Simulation summary

Calculations on a sheet of HfS2 (R-3m) (4 layers) with MGGAC yield an electron affinity of 5.30 eV. Calculations on the (11-20) surface of Hf4AlC2Se (P-6m2) (8.3 Å film) with vdW-DF3-opt1 yield a work function of 3.64 eV. With BEEF-vdW, we obtain for TaAg<sub>3</sub>SSe<sub>3</sub> (R3m) a formation energy of -0.43 eV/atom. Calculations on Ta replacing Nb (site 1 of 3) in WNb<sub>3</sub>Si<sub>2</sub>C<sub>6</sub> (P3m1) (1 out of 9) with PBEsol yield a substitution energy of -0.20 eV. With MS-PBEl, we obtain for LiLuTe2 (R-3m) a computed band gap of 1.20 eV. With HSE12s, we obtain for the Y-Pt-Cu compound YPt<sub>2</sub>Cu<sub>2</sub> (I4/mmm) a density of states within about 0.4 eV of the Fermi level of 0.235 states/eV per atom. Calculations on the (11-20) surface of BaZnOS (P3m1) (6.0 Å film) with HSE06 yield an electron affinity of 1.63 eV. Calculations on neutral antisite Ga on the Mg sublattice (next to 8 Au) in Mg-Au-Ga compound Mg<sub>5</sub>Au<sub>6</sub>Ga (C2/m) (24-atom host supercell) with PBEsol (remark: doubtful) yield a density of states within about 0.4 eV of the Fermi level of 0.328 states/eV per atom. With PBEsol, we obtain for the ytterbium ruthenium phosphide YbRu<sub>2</sub>P<sub>2</sub> (I4/mmm) a density of states within about 0.4 eV of the Fermi level of 1.967 states/eV per atom. With MACE-MPA-0 (machine-learned potential), we obtain for the (001) surface plane of Cr-Pd compound CrPd<sub>4</sub> (I4/m) (7.7 Å slab) (remark: not the ground state) a surface energy of 1.53 J/m2. With PBEsol, we obtain for the (11-20) surface plane of Ga<sub>5</sub>N<sub>2</sub>PAs<sub>2</sub> (R3m) (7.3 Å slab) an ionization potential of 5.16 eV. Calculations on neutral Li at an interstitial site in potassium lanthanum titanium oxide KLaTi<sub>2</sub>O<sub>6</sub> (P4/mmm) (supercell size: 40 atoms, reference: pure elements) with vdW-DF-cx (remark: doubtful: it includes the strain energy of another functional's geometry) yield a formation energy of 0.78 eV. Calculations on the (11-20) surface of Ta2Nb2CN3 (P-3m1) (4.6 Å film) with r²SCAN yield a work function of 4.08 eV. With optPBE-vdW, we obtain for Au3Cu8 (C2/m) a density of states within about 0.4 eV of the Fermi level of 0.293 states/eV per atom. With LDA, we obtain for Cu replacing Ge in scandium cobalt aluminum germanide Sc<sub>2</sub>CoAl<sub>4</sub>Ge<sub>2</sub> (I4/mmm) (1 out of 8) a density of states within about 0.4 eV of the Fermi level of 0.376 states/eV per atom. Calculations on neutral C at an interstitial site in W-Pt-Al compound WPtAl (I-4m2) (24-atom host supercell) with r2SCAN+rVV10 yield a density of states within about 0.4 eV of the Fermi level of 0.469 states/eV per atom. Calculations on a neutral vacant O site (next to 2 Ru and 1 W) in tungsten ruthenium oxide WRuO<sub>4</sub> (Cmmm) (supercell size: 24 atoms, reference: pure elements) with LDA (remark: doubtful: it includes the strain energy of another functional's geometry) yield a formation energy of 5.10 eV. Calculations on the Mg-Lu-Ir-Au compound Mg<sub>3</sub>Lu<sub>3</sub>Ir<sub>2</sub>Au (P-62m) with PBEsol yield a formation energy of -0.65 eV/atom. With PET-OMAD-S (machine-learned potential), we obtain for Cu replacing Au in Zr-Pd-Au compound Zr<sub>2</sub>PdAu (P4/mmm) (1 out of 8) a substitution energy of 0.97 eV. Calculations on the (110) surface plane of Y-Zn-Ga compound Y<sub>3</sub>ZnGa<sub>2</sub> (P4/mmm) (9.9 Å slab) with HSE06 yield a work function of 3.64 eV. With HSE06+D3(BJ), we obtain for a neutral vacant Pt site (next to 5 S and 1 Se) in ordered PtS<sub>1.5</sub>Se<sub>0.5</sub> (Pm) (24-atom host supercell) (remark: doubtful: the cell, or its vacuum, may be too small for this result) a computed widest gap near the Fermi level of 0.412 eV and a computed gap between filled and empty levels of 0.000 eV. As measured, undoped Ta2SrO6 (orthorhombic, Pnma) has a band gap of 4.4 eV. Calculations on Ba replacing Sr in α-Ta<sub>2</sub>SrO<sub>6</sub> (1 out of 4) with r2SCAN-L yield a computed widest gap near the Fermi level of 3.399 eV and a computed gap between filled and empty levels of 3.399 eV. Calculations on In replacing Sn (site 1 of 2) in titanium tin platinum selenide TiSn<sub>2</sub>PtSe<sub>8</sub> (P3m1) (1 out of 6) with HSE06 (remark: doubtful: it includes the strain energy of another functional's geometry) yield a substitution energy of 0.54 eV. With r2SCAN+rVV10, we obtain for the (010) surface of Co2Pt2NiAl (C2/m) (3.7 Å film) a density of states within about 0.2 eV of the Fermi level of 0.869 states/eV per atom, a spin polarisation near the Fermi level of -62.15 % and a largest spin moment on one atom of 2.067 μB. With optB86b-vdW, we obtain for the neutral Mg self-interstitial in magnesium cadmium telluride MgCd<sub>5</sub>Te<sub>6</sub> (P2) (24-atom host supercell) (remark: doubtful) a net spin moment of the cell of 0.003 μB. Calculations on the (11-20) surface plane of VNbCSn (P-6m2) (4.7 Å slab) with PBEsol yield a surface energy of 2.22 J/m2. Calculations on the Ti-Nb-Co compound Ti<sub>2</sub>NbCo<sub>3</sub> (Imma) with HSEsol yield a density of states within about 0.4 eV of the Fermi level of 0.362 states/eV per atom. As measured, PtLuSb (F-43m) has a = 6.457 Å (half-Heusler C1b). Calculations on half-Heusler PtLuSb with PBEsol yield a lattice constant a of 6.452 Å, a density of 12.16 g/cm³, a mean distance to the nearest neighbour of 2.794 Å and a shortest distance between two atoms of 2.794 Å. With r2SCAN+D3(BJ), we obtain for V substituting for Mo (next to 6 S) in Mo3ReS6Se2 (Imm2) (1 in 6) a density of states within about 0.4 eV of the Fermi level of 0.246 states/eV per atom. With LDA, we obtain for the lanthanum yttrium scandium oxide LaY<sub>3</sub>Sc<sub>4</sub>O<sub>12</sub> (Pm) a computed widest gap near the Fermi level of 4.214 eV and a computed gap between filled and empty levels of 4.214 eV. With r2SCAN+D3(BJ)-ATM, we obtain for As replacing Se in Ga<sub>2</sub>SeTe<sub>2</sub> (Cc) (1 out of 6) a net spin moment of the cell of 1 μB and a largest spin moment on one atom of 0.412 μB. Calculations on the Sc-Ti-Cu-Al compound ScTiCu<sub>4</sub>Al<sub>2</sub> (Fddd) with r²SCAN yield a density of states within about 0.4 eV of the Fermi level of 0.310 states/eV per atom.